First-principles data

Ir2PtNiAl2 (space group P4mm) (on the lattice of Co2PtNiAl2) was studied in WC, where its density of states within about 0.2 eV of the Fermi level equals 0.652 states/eV per atom.

Ge3Si2C (space group I-4m2) was studied in GGA-PBEsol (remark: without LO-TO splitting), where its top optical phonon equals 536 cm⁻¹.

trigonal hafnium niobium gallium nitride HfNb3Ga2N2 (space group P3m1) was studied in SevenNet-0 (machine-learned potential), where its bulk modulus equals 166 GPa.

tetragonal BaLa2Hg3 intermetallic (space group P4/mmm) was studied in GGA-PBEsol, where its energy of formation equals -0.55 eV per atom.

Within GGA-PBEsol, tetragonal cesium lithium zinc selenide CsLiZnSe2 (space group I-4m2) is found to have an elastic constant C13 of 16.96 GPa, an elastic constant C33 of 42.44 GPa, an elastic constant C44 of 18.12 GPa, a Poisson's ratio (Hill average) of 0.225, a longitudinal speed of sound in a polycrystal of 3.357 km/s and a transverse speed of sound in a polycrystal of 1.999 km/s.

Within rVV10, trigonal zirconium platinum selenide Zr3PtSe8 (space group P-3m1) (1.5 GPa) is found to have a density of states within about 0.4 eV of the Fermi level of 0.203 states/eV per atom.

Ir4P4Te3S (space group R3) (-3% biaxial strain in the (0001) plane) was studied in HSE (remark: without LO-TO splitting), where its top optical phonon equals 439 cm⁻¹.

Within GGA-PBEsol, orthorhombic AlGa3NAs3 (space group Pmm2) is found to have an energy of formation of -0.32 eV per atom.

tetragonal tantalum niobium nitride TaNbN (space group P4/nmm) was studied in MACE-MPA-0 (machine-learned potential), where its volume equals 13.2 Å³ per atom.

Within MACE-MPA-0 (machine-learned potential), MgTi2Zn (space group P4mm) (remark: doubtful: it relaxed to a cell whose proportions differ from the given one's by over 8%) is found to have an elastic constant C44 of 62.75 GPa, a Poisson's ratio (Hill average) of 0.301, a longitudinal speed of sound in a polycrystal of 5.430 km/s, a transverse speed of sound in a polycrystal of 2.896 km/s and an elastic Debye temperature of 370.4 K.

Y2NiPtC (space group P4/mmm) was studied in MACE-MPA-0 (machine-learned potential), where its shear modulus (Hill average) equals 46.72 GPa, its Young's modulus (Hill average) equals 123.6 GPa, its elastic constant C11 equals 178.7 GPa, its elastic constant C12 equals 69.45 GPa, its elastic constant C13 equals 69.53 GPa and its elastic constant C33 equals 291.6 GPa.

Within BEEF-vdW, Ta2WGe2Si4 (space group C222) is found to have a volume of 14.9 Å³ per atom.

tetragonal scandium titanium sulfide ScTiS (space group P4/nmm) was studied in SOGGA11, where its net moment equals 0.00 μB per atom.

Within r²SCAN, rhombohedral ordered Sn0.6Si0.3Ge0.1 (space group R3m) ([11-20] axis strained uniaxially by +1%) is found to have a lattice constant a of 4.346 Å, a lattice constant c of 53.22 Å, a density of 4.941 g/cm³, a mean distance to the nearest neighbour of 2.592 Å, a shortest distance from Sn to its first shell of neighbours of 2.594 Å and a longest distance from Sn to its first shell of neighbours of 2.846 Å.

Within mBEEF, cubic Mg3Te2Cl2 (space group I213) is found to have a volume of 25.3 Å³ per atom.

LuTiSbO6 (space group P312) (on the lattice of LuHfSbO6) was studied in GGA-PBEsol (remark: doubtful: two programs disagree under PBEsol), where its static permittivity equals 31.7.

Within GGA-PBEsol, cubic strontium indium oxide Sr3InO (space group Pm-3m) is found to have a bulk modulus of 43 GPa.

Ba2Al3NiGe4 (space group C222) was studied in PET-OMat-S (machine-learned potential), where its highest zone-centre vibration of the computed cell equals 301.2 cm⁻¹.

TaPt2 (space group Cmcm) (+1.5% uniaxial strain along [100], other dimensions held) was studied in GGA-PBEsol, where its lowest optical phonon at the zone centre (negative if imaginary) equals 57.94 cm⁻¹.

Ir2CuGa (space group Fm-3m) (on the lattice of Ir2CuAl) was studied in r²SCAN, where its mean distance to the nearest neighbour equals 2.576 Å and its mean distance from the Ga site to its 8 nearest neighbours equals 2.576 Å.

t-ZrO2 ([100] axis strained uniaxially by +1%) was studied in rigid-ion Morse (force field), where its volume equals 11.0 Å³ per atom. Experiment gives unstrained ZrO2 (P42/nmc) a volume of 11.13 Å³/atom (diffraction).

Within r²SCAN, rhombohedral YLaSbTe (space group R3m) is found to have a volume of 32.2 Å³ per atom.

Within GGA-PBEsol, tetragonal potassium gold germanide KAuGe2 (space group P4/mmm) (remark: without LO-TO splitting) is found to have a top optical phonon of 427 cm⁻¹.

Within GGA-PBEsol, trigonal magnesium cadmium oxide Mg2CdO3 (space group P-3m1) is found to have a bulk modulus of 153 GPa.